Simulation summary

Ca5P8 (space group C2/m)
functional: HSE06
ΔE_f: -1.00 eV atom⁻¹

hexagonal Zn₃Ag₂Y (space group P6/mmm), (112̄2) surface plane
functional: r2SCAN
workfunction: 4.01 eV

monoclinic double perovskite NbYbSr₂O₆
functional: r²SCAN+rVV10
cell volume per atom: 13.7 Å3/atom
measured: volume = 13.83 Å³/atom (295 K, diffraction)

orthorhombic LiCs₂AsO₄ (space group Cmc2₁), (010) surface plane
functional: r2SCAN
surface energy σ: 0.16 J m-2

monoclinic PrAsO₃ (space group P2₁/c)
functional: HSE06
remark: 4f levels left out
calculated electronic band gap: 4.92 eV

matlockite-type CaClF
functional: TDDFT on the F centre (PBE0, in an embedded cluster)
average TD-DFT excitation energy of the F-center absorption band: 3.02 eV
F-centre excitation energy (lowest band component, TD-DFT): 2.84 eV
F-centre absorption band splitting by time-dependent density functional theory: 0.56 eV

monoclinic NaRbTe₅ (space group Cm), (201) surface plane
functional: r2SCAN
remark: perhaps lowered by a distortion
surface energy σ: 0.18 J m-2

tetragonal ZnLuGe₂ (space group P4/mmm)
functional: r2SCAN
average vacancy-set energy: 0.46 eV

tetragonal Ag₈Se (space group I4/mmm), (101) surface plane
functional: r²SCAN+rVV10
surface energy σ: 0.95 J m-2

monoclinic Pb₂Rb₂Te₃ (space group C2/c), (201) surface plane
functional: r²SCAN+rVV10
surface energy σ: 0.30 J m-2

tetragonal SnCa₂N₂ (space group P4₂/mbc), (110) surface plane
functional: r2SCAN
workfunction: 3.51 eV

orthorhombic NbTe₃ (space group Cmcm)
functional: optB86b-vdW
ΔE_f: -0.38 eV atom⁻¹

cubic Al₂₆YP₂₇ (space group F4̄3m)
functional: B3LYP
ΔE_f: -0.95 eV atom⁻¹

trigonal ZnMg₂O₃ (space group P3̄m1)
functional: HSEsol
calculated E_g (direct): 5.20 eV
density: 4.86 g/cc
formation energy with respect to competing phases: 34 meV per atom

orthorhombic Be₂HgSe₃ (space group Fdd2)
functional: G0W0 with spin-orbit coupling
calculated electronic band gap: 2.79 eV

CdSiP₂ chalcopyrite
functional: r²SCAN+rVV10
cell volume per atom: 21.0 Å3/atom

monoclinic Rb₃BaNb₄P₈O₃₂ (space group C2/m)
functional: PBEsol
bulk modulus: 33 GPa

YBrF2 (space group P21/m)
functional: r2SCAN
cell volume per atom: 17.1 Å3/atom

InAsO3 (space group R3m)
functional: r2SCAN
calculated E_g (direct): 3.85 eV

tetragonal Ga₂TeS₂ (space group I4₁md)
functional: r²SCAN+rVV10
ΔE_f: -0.69 eV atom⁻¹

orthorhombic BeZn₂O₃ (space group Imm2)
functional: r²SCAN+rVV10
net magnetization: 0.00 μB/atom

hexagonal Hf₃InN₂ (space group P6₃/mmc), (0001) surface plane
functional: the study of adsorption in HSE06 (starting from r²SCAN's structures)
hybrid-DFT (HSE06) adsorption energy for *H: -1.466 eV

monoclinic Bi₂Sr₂O₂S₃ (space group C2/m)
functional: r2SCAN
calculated E_g (direct): 1.89 eV

trigonal Bi₁₆SrBa₇O₄₈ (space group P3̄1m)
functional: r2SCAN
cell volume per atom: 17.3 Å3/atom

FeVTe3 (space group P21/m)
functional: r²SCAN+rVV10
net magnetization: 0.00 μB/atom

orthorhombic SnAg₇Ba₈Te₈F₈ (space group F222), (113) surface plane
functional: r²SCAN+rVV10
surface energy σ: 0.51 J m-2

tetragonal K₂RbOCl (space group P4/mbm)
functional: r²SCAN+rVV10
bulk modulus: 23 GPa

Ruddlesden–Popper Sr3Ti2O7 (space group I4/mmm)
functional: a search for surface states (r²SCAN)
surface band gap (semilocal DFT): 2.29 eV

orthorhombic AlFeY (space group Imma)
functional: r2SCAN
remark: the magnetic order is undecided
maximum local moment m_max: 2.76 Bohr magnetons
μ_0M: 0.00 T
spin polarization ratio at the Fermi energy (absolute value): 0.00 %
E(lowest non-FM order) − E(FM): -4 meV per magnetic atom
measured: AlFeY (MgZn2 type, P63/mmc): saturation moment per atom = 0.033 μB

rhombohedral NiPbSr₃O₆ (space group R3̄c)
functional: r2SCAN
ΔE_f: -2.21 eV atom⁻¹

monoclinic BiSrO₃
functional: r²SCAN+rVV10
elongation of the equilibrium crystal habit: 1
Wulff shape flatness: 1.05
Wulff area ratio A_{hkl}/A_total for the dominant form: 22 %
Wulff-averaged surface energy: 0.90 J m-2
energy of formation of a 5 nm nanocrystal: -1.956 eV atom⁻¹
Wadell sphericity of the Wulff polyhedron: 0.95

tetragonal Fe₄NdB₄ (space group P4₂/n)
functional: r2SCAN
remark: 4f moments left out
net magnetization: 0.00 μB/atom
measured: Fe4NdB4 (phase not stated): saturation moment per atom = 0.189 μB (4.2 K, magnetisation in 1.8 T)